Simulation summary

Crystal; Space group; Case; experiment; Functional; Result
MnNiLa₂O₆; P6₃/mmc, no. 194; -; -; r2SCAN+rVV10; V/N 12.4 Å^3/atom
HgRb₂Cl₄; I4/mmm, no. 139; -; -; r2SCAN+rVV10; ΔE_f -1.68 eV atom⁻¹
ReTiO₄; C2/m, no. 12; -; -; r2SCAN; magnetic moment 0.00 μB/atom
Os₃Sr₂B₅; C2, no. 5; -; -; r2SCAN; V/N 14.2 Å^3/atom
AuCaF₇; Imma, no. 74; -; -; r2SCAN; ΔE_f -2.07 eV atom⁻¹
RbBF₄; P4₂/nmc, no. 137; -; -; evGW0 from PBE; minimum direct band gap (evGW0) 13.32 eV
IrMn; I4₁/amd, no. 141; -; -; r2SCAN; "ρ 14.91 g/cm^3; decomposition energy (negative if stable) 101 meV atom⁻¹; cohesive energy 5.55 eV atom⁻¹; D(E_F) 0.49 per eV per atom"
beta-HfSrS₃; -; -; -; r2SCAN+D3; ΔE_f -2.12 eV atom⁻¹
AuCsO₂; Cmcm, no. 63; -; -; HSE06; calculated band gap 3.39 eV
ZnIrC₂N₂; Cmcm, no. 63; -; -; r2SCAN; magnetic moment 0.00 μB/atom
RuTh₆Si₂; I4/mcm, no. 140; -; -; r2SCAN; magnetic moment 0.00 μB/atom
Mn₃Sr₂P₃F; P4/nmm, no. 129; -; -; r2SCAN+rVV10; ΔE_f -1.57 eV atom⁻¹
ThSnOS2; Cmcm; -; -; r2SCAN+rVV10; magnetic moment 0.00 μB/atom
Ta₂ZnBa₃O₉; P3̄m1, no. 164; -; -; an optimally tuned hybrid with spin-orbit coupling; calculated band gap 5.52 eV
CuDyEuS₃; Pnma, no. 62; -; -; r2SCAN; V/N 21.2 Å^3/atom
Th₂CaI₆; C2/m, no. 12; -; -; r2SCAN+rVV10; "ρ 6.07 g/cm^3; cohesive energy 4.00 eV atom⁻¹"
FeOBr; Pmmn, no. 59; -; -; r2SCAN; "largest site-resolved magnetic moment 3.71 Bohr magnetons; saturation magnetization 0.00 T; magnetic energy difference ΔE = E_other − E_FM (lowest-energy other order) -169 meV per magnetic atom"
ScWIr2B2; P-62m; -; -; r2SCAN; ΔE_f -0.74 eV atom⁻¹
Al₂Au₂Cs; I4/mmm, no. 139; -; -; PBE; "ρ 6.36 g/cm^3; decomposition energy (negative if stable) 96 meV atom⁻¹; cohesive energy 3.03 eV atom⁻¹; D(E_F) 0.57 per eV per atom"
ZrRb₂F₆; Fm3̄m, no. 225; -; -; r2SCAN; ΔE_f -3.62 eV atom⁻¹
PoSeS; P3m1, no. 156; -; -; r2SCAN+rVV10; ΔE_f -0.10 eV atom⁻¹
In₂MgSe₄; R3̄m, no. 166; -; -; r2SCAN+rVV10; "ρ 4.98 g/cm^3; decomposition energy (negative if stable) -11 meV atom⁻¹; cohesive energy 3.47 eV atom⁻¹"
V₃MgO₆; P1, no. 1; -; -; r2SCAN+U; "ρ 4.53 g/cm^3; decomposition energy (negative if stable) 27 meV atom⁻¹"
InTlSe₂; P6₃/mmc, no. 194; -; InTlSe2 (I4/mcm): volume 27.90 Å³/atom (diffraction); r2SCAN+rVV10; V/N 26.6 Å^3/atom
ordered AgTe₀.₅S₁.₅; P6₃cm, no. 185; -; -; r2SCAN+rVV10; magnetic moment 0.00 μB/atom
GaCdS₂Cl; P3m1, no. 156; -; -; vdW-DF-cx; ρ 4.20 g/cm^3
CoZrAs; R3m, no. 160; wavelength: 633, thickness: 10; -; r2SCAN; "reflectance R at λ = 633 nm 48 %; localised surface plasmon Q factor (−ε_1/ε_2) for 633 nm light 0.00; CIE L* 76; a* -1; yellowness (b*) 0.00; chroma √(a*² + b*²) 1"
TcReCl₈; P2, no. 3; -; -; r2SCAN+rVV10; ΔE_f -0.96 eV atom⁻¹
ReBaN₃; Cmcm, no. 63; spin polarization neglected; -; PBE; V/N 18.2 Å^3/atom
KBH₄; Fm3̄m, no. 225; -; KBH4 (crystalline, Fm-3m): formation enthalpy -228.8 kJ/mol (powder, 298.15 K); r2SCAN; ΔE_f -0.36 eV atom⁻¹
Cu₅LiSi₂; Amm2, no. 38; -; -; r2SCAN; ΔE_f -0.09 eV atom⁻¹
CuCd₂P₂O₈; P1̄, no. 2; -; volume 12.51 Å³/atom (295 K, diffraction); r2SCAN; V/N 12.6 Å^3/atom